| Compound | Space group | expt. | Method | Atomic volume [Å³/atom] |
|---|---|---|---|---|
| tetragonal Ru₂VTa | P4/mmm, No. 123 | - | PET-MAD-S 1.6 (machine-learned potential) | 14.6 |
| rhombohedral MgGeO₃ | R32, No. 155 | MgGeO3 (C2/c): volume = 10.88 Å³/atom (293 K, diffraction) | PBEsol | 9.7 |